{"compound": "wurtzite CdSe", "system": "at 2 GPa", "lab value": "CdSe (hexagonal, P63mc) at ambient pressure: band gap 1.74 eV", "method": "WC", "calculated smallest valence-to-conduction band gap at the same k-point [eV]": 0.580}
{"compound": "ordered BiSBr₀.₅I₀.₂₅Cl₀.₂₅", "space_group": "Fmm2, No. 42", "method": "rVV10", "remark": "doubtful: it relaxed to a cell whose proportions differ from the given one's by over 8%", "conduction-band effective mass [m0]": 0.19}
{"compound": "CrCo2", "space_group": "Immm", "method": "DFT-PBEsol", "mass density [g/cm3]": 9.113, "average nearest-neighbor distance ⟨d_NN⟩ [Å]": 2.432, "a-axis length [Å]": 2.432, "cell length b [Å]": 3.459, "cell length c [Å]": 7.358, "⟨d_NN⟩ (Cr site, 12-fold coordination) [Å]": 2.444}
{"compound": "intermetallic Mg₂ScIn", "space_group": "P4/mmm, No. 123", "method": "DFT (LDA)", "remark": "without LO-TO splitting", "highest phonon wavenumber at q = 0 (without LO–TO splitting) [1/cm]": 278}
{"compound": "strontium tin oxide (SrSnO₃)", "space_group": "C2/m, No. 12", "system": "on the lattice of CaSnO3", "method": "DFT-r2SCAN", "lowest zone-centre optic mode frequency (negative when imaginary) [1/cm]": 75.14, "mean electronic dielectric constant ε_∞": 3.628, "polarization-averaged long-wavelength refractive index": 1.905}
{"compound": "Zn2SSe", "space_group": "I-42d", "system": "+1% biaxial strain in the (110) plane", "method": "Stillinger-Weber (force field)", "lowest zone-centre optic mode frequency (negative when imaginary) [1/cm]": 121.6}
{"compound": "ordered Hf₀.₅Ti₀.₅NbC₂", "space_group": "P2/m, No. 10", "method": "DFT-PBEsol", "bulk modulus K [GPa]": 288}
{"compound": "Ge₅Si", "space_group": "P3m1, No. 156", "system": "+1.6% uniaxial strain along [0001]", "method": "DFT-r2SCAN", "strain energy [meV/atom]": 2.604, "stress along the uniaxial loading direction (positive for tension) [GPa]": 2.544}
{"compound": "AgSc₂AsSe₂", "space_group": "I4̄m2, No. 119", "method": "DFT-r2SCAN", "atomic volume [Å³ per atom]": 27.8}
{"compound": "Co2GaGe", "space_group": "Fm-3m", "system": "+4.5% biaxial strain in the (001) plane, other dimensions held", "method": "DFT-r2SCAN", "electronic DOS in a window of about ±0.2 eV centered on the Fermi energy [states/eV per atom]": 0.362, "⟨v_F⟩ [10⁵ m/s]": 5.678, "spin polarisation in the vicinity of the Fermi level [%]": -0.67, "largest atomic spin magnetic moment [Bohr magnetons]": 0.902, "strain energy [meV/atom]": 54.05, "avg. in-plane stress (+ = tension) [GPa]": 14.43}
{"compound": "Ag2PbGeCl6", "space_group": "R3", "method": "DFT-PBEsol", "formation energy per atom [eV atom⁻¹]": -0.77}
{"compound": "intermetallic SnCu", "space_group": "Cmcm, No. 63", "lab value": "SnCu (P63/mmc): volume 19.33 Å³/atom (diffraction)", "method": "TPSS", "atomic volume [Å³ per atom]": 18.1}
{"compound": "ScInAuAl", "space_group": "Pmmm", "method": "TM", "atomic volume [Å³ per atom]": 18.6}
{"compound": "beryllium oxide (BeO)", "space_group": "Pm3̄n, No. 223", "system": "at 10 GPa", "lab value": "BeO (P63mc) at ambient pressure: volume 6.90 Å³/atom (diffraction)", "method": "PBEsol+D3(BJ)", "atomic volume [Å³ per atom]": 8.0}
{"compound": "W2MoAl", "space_group": "Ama2", "method": "DFT-PBEsol", "bulk modulus K [GPa]": 258}
{"compound": "iron silicide (FeSi)", "space_group": "P6/mmm, No. 191", "lab value": "FeSi (phase not stated): saturation moment per atom 0.1 μB (5 K, disordered alloy, per Fe atom, magnetisation measurements)", "method": "HISS", "total magnetic moment per atom [Bohr magnetons per atom]": 1.23}
{"compound": "BaLaSn2O6", "space_group": "Fm-3m", "method": "SevenNet-l3i5 (machine-learned potential)", "remark": "without LO-TO splitting", "highest phonon wavenumber at q = 0 (without LO–TO splitting) [1/cm]": 575}
{"compound": "palladium germanide (Pd₅Ge)", "space_group": "C2/m, No. 12", "system": "on the lattice of Cu5Ge", "method": "BEEF-vdW", "electronic DOS in a window of about ±0.2 eV centered on the Fermi energy [states/eV per atom]": 0.689}
{"compound": "cesium lead fluoride (Cs₂PbF₆)", "space_group": "P3̄m1, No. 164", "method": "DFT-PBEsol", "conduction-band effective mass [m0]": 0.97}
{"compound": "intermetallic Zn₂Y", "space_group": "Fd3̄m, No. 227", "method": "MS2", "electronic DOS in a window of about ±0.2 eV centered on the Fermi energy [states/eV per atom]": 0.661}
{"compound": "ordered CaS₀.₅Se₀.₅", "space_group": "P4/mmm, No. 123", "system": "+1.5% biaxial strain in the (001) plane", "method": "DFT-PBEsol", "calculated smallest valence-to-conduction band gap at the same k-point [eV]": 2.056}
{"compound": "intermetallic CaAgIn₅", "space_group": "P4/mmm, No. 123", "method": "PET-OMat-S (machine-learned potential)", "atomic volume [Å³ per atom]": 26.1}
{"compound": "intermetallic Ta₄Mo₅", "space_group": "P3̄m1, No. 164", "method": "TM", "electronic DOS in a window of about ±0.2 eV centered on the Fermi energy [states/eV per atom]": 0.581}
{"compound": "Sr2BiSbO6", "space_group": "R-3", "method": "BLYP", "m_h* (harmonic average over directions) [m0]": 1.116}
{"compound": "ordered K₀.₅Rb₀.₅HF₂", "space_group": "I422, No. 97", "system": "at 2 GPa", "method": "OFR2", "atomic volume [Å³ per atom]": 13.3}
{"compound": "LiCuSc2S4", "space_group": "I-42m", "method": "DFT-PBEsol", "formation energy per atom [eV atom⁻¹]": -1.37}
{"compound": "rubidium lithium indium chloride (RbLi₂InCl₆)", "space_group": "R3̄, No. 148", "method": "DFT-r2SCAN", "formation energy per atom [eV atom⁻¹]": -1.87}
{"compound": "strontium tin oxide (Sr₆SnO₈)", "space_group": "Fm3̄m, No. 225", "method": "MACE-MPA-0 (machine-learned potential)", "polycrystalline P-wave velocity [km s⁻¹]": 5.606, "aggregate shear-wave velocity V_S [km s⁻¹]": 3.263, "Θ_D (elastic) [K]": 412.9}
{"compound": "thallium copper indium chloride (TlCu₂InCl₆)", "space_group": "R3̄, No. 148", "method": "vdW-DF-cx", "remark": "without LO-TO splitting", "highest phonon wavenumber at q = 0 (without LO–TO splitting) [1/cm]": 265}
{"compound": "intermetallic Ti₄IrAg", "space_group": "P4/mmm, No. 123", "method": "DFT-r2SCAN", "mass density [g/cm3]": 8.350, "average nearest-neighbor distance ⟨d_NN⟩ [Å]": 2.751, "a-axis length [Å]": 3.015, "cell length c [Å]": 10.75, "⟨d_NN⟩ (Ag site, 8-fold coordination) [Å]": 2.897}
{"compound": "intermetallic Sc₂ZrIn", "space_group": "Pmmm, No. 47", "method": "MS-B86bl", "remark": "doubtful: the average over energy may be far from the value at the Fermi level itself, and can even change the other way", "electronic DOS in a window of about ±0.2 eV centered on the Fermi energy [states/eV per atom]": 1.107}
{"compound": "calcium iridium hydride (Ca₂IrH₅)", "space_group": "I4mm, No. 107", "method": "DFT-r2SCAN", "calculated energy band gap [eV]": 1.04}